Calculations on MgV2O4 (No. 156) with MS0 (remark: doubtful: the cell isn't fully relaxed) yield a DOS near E_F (about ±0.4 eV) of 0.422 states/eV per atom, a degree of spin polarisation around E_F of 99.99 % and a largest on-site spin moment of 1.940 Bohr magnetons. Experiment gives MgV2O4 (tetragonally distorted spinel, I-4m2) an ordered moment of 0.47 μB (for V, neutron diffraction).